Computed values

Within HISS, the (11-20) surface of Rb2NaMnH6 (P-3m1) (11.9 Å film) (remark: doubtful: the result may have an error that comes from the set-up or the analysis) is found to have a largest local magnetic moment (spin contribution) of 1.764 μ_B. W_{Ta}× (site 2 of 2) in Ta₂NbWS₈ (Pmm2) (supercell of 24 atoms) was studied in r²SCAN+D3(BJ), where its electronic DOS in a window of about ±0.4 eV centered on the Fermi energy equals 0.474 states/eV per atom. Al_{Mo} (site 1 of 2) in δ3-MoN (1/16 substitution) was studied in PET-OMAD-S (machine-learned potential), where its substitutional energy equals 0.1 eV. Within LDA, Sb substituting for S (next to 3 Bi) in ScBiS3 (P21/m) (1 in 24) is found to have a net spin magnetic moment per cell of 1 μ_B and a largest local magnetic moment (spin contribution) of 0.683 μ_B. Within r²SCAN+rVV10, the (10-10) surface of Cu2FeAlO4 (P-3m1) (9.8 Å film) is found to have a largest local magnetic moment (spin contribution) of 3.984 μ_B. Cd_{In} in InGa₃PAs₃ (R3m) (1/4 substitution) was studied in HSE06 (remark: doubtful), where its theoretical maximum gap around the Fermi energy equals 0.650 eV, its net spin magnetic moment per cell equals 0.000 μ_B and its largest local magnetic moment (spin contribution) equals 0.000 μ_B. the (010) MnCu₂Zn₆ surface (C2/m) (slab thickness = 3.8 Å) was studied in vdW-DF-cx (remark: not the ground state), where its vacuum work function equals 3.9 eV. AgFeRh4Ga2 (P4/mmm) was studied in r²SCAN, where its net magnetization equals 0.6 Bohr magnetons per atom. Within r²SCAN-L, a neutral Ga vacancy in Zn2Ga2Al3 (P-1) (28-atom cell) is found to have an electronic DOS in a window of about ±0.4 eV centered on the Fermi energy of 0.370 states/eV per atom. Sc₂SiGeO₇ (Imma) was studied in LAK, where its 50th-percentile optical transition energy equals 9.477 eV. Within LDA, the (100) MgCu₂GeSe₄ surface (I4̄2m) (slab thickness = 14.3 Å) (remark: doubtful: it includes the strain energy of another functional's geometry) is found to have an E_surf of 0.9 J m-2. Ba_{K} (next to 4 F and 2 H) in K₂HF (P4/mmm) (1/16 substitution) was studied in HSE06, where its theoretical maximum gap around the Fermi energy equals 4.334 eV, its theoretical HOMO-LUMO energy gap ΔEHL equals 0.000 eV and its largest local magnetic moment (spin contribution) equals 0.086 μ_B. Within r²SCAN, the (100) Fe₂Ni₅ surface (C2/c) (slab thickness = 10.9 Å) is found to have an electronic DOS in a window of about ±0.2 eV centered on the Fermi energy of 0.781 states/eV per atom, a spin polarisation in the vicinity of the Fermi level of -66.22 % and a largest local magnetic moment (spin contribution) of 3.135 μ_B. In substituting for Ga (site 2 of 5) in Ba2CuGa7 (Cmm2) (1 in 21) was studied in AM05 (remark: doubtful: it includes the strain energy of another functional's geometry), where its substitutional energy equals 0.3 eV. Within PBEsol, Tl₂PdHg₂Cl₈ (C2/m) is found to have a lattice constant a of 11.23 Å, a lattice constant b of 6.664 Å and a c-axis length of 9.675 Å. As measured, it has a = 11.358 Å (on the paper's own axes). Within PBEsol, KMo₃Te₃ (P6₃/m) is found to have a bulk modulus B0 of 31 GPa.